DFT results

* Ag2PdBr4 (P4/mmm): PBEsol energy of formation -0.31 eV/atom
* TaMoW2CN3 (P3m1): PBE energy of formation -0.41 eV/atom
* strontium zirconium ruthenium oxide (Sr2ZrRuO6) (C2/m): PBEsol (remark: doubtful: it includes the strain energy of another functional's geometry) energy of formation -2.78 eV/atom
* intermetallic RhCo7 (Fmmm): r2SCAN (remark: doubtful: it includes the strain energy of another functional's geometry) energy of formation -0.01 eV/atom
* Ag6BSi2 (P-62m): SevenNet-0 (machine-learned potential) energy of formation 0.40 eV/atom
* ordered Sn0.4375Ge0.1875Si0.375 (Pm): PET-MAD-S 1.6 (machine-learned potential) energy of formation 0.17 eV/atom
* strontium hydride (Fm-3m): PET-OMat-S (machine-learned potential) energy of formation -0.55 eV/atom; vs measured: SrH2 (distorted PbCl2 type, Pnma): formation enthalpy -42.3 kcal/mol
* molybdenum iridium silicide (MoIrSi) (F-43m): PET-OMat-S (machine-learned potential) energy of formation -0.27 eV/atom
* lithium metatitanate (C2/m), C2/m order with 39% unlike pairs: RPBE (remark: doubtful: it includes the strain energy of another functional's geometry) energy of formation -2.30 eV/atom; vs measured: Li2TiO3 (C2/c): formation enthalpy -1670.7 kJ/mol (298.15 K)
* ordered Sn0.2Ge0.2Si0.6 (R3m): SCAN (remark: doubtful: it includes the strain energy of another functional's geometry) energy of formation 0.13 eV/atom
* barium calcium iron oxide (BaCaFe2O6) (P4/mmm): PBE energy of formation -1.92 eV/atom
* intermetallic Pt2Al3 (P-3m1): PBEsol energy of formation -1.00 eV/atom; vs measured: formation enthalpy -0.9846 eV/atom (quoted from the de Boer and Pretorius compilations)
* zirconium tin telluride (ZrSnTe4) (P-4m2): PET-MAD-S 1.6 (machine-learned potential) energy of formation -0.38 eV/atom
* iron copper silicide (FeCuSi2) (Pmn21): PBE (remark: doubtful: it includes the strain energy of another functional's geometry) energy of formation -0.17 eV/atom
* ZrHf3O8 (Cm): r2SCAN (remark: doubtful: it includes the strain energy of another functional's geometry) energy of formation -3.81 eV/atom
* titanium tantalum aluminum carbide (Ti3Ta3Al2C4) (P-3m1): PBE energy of formation -0.76 eV/atom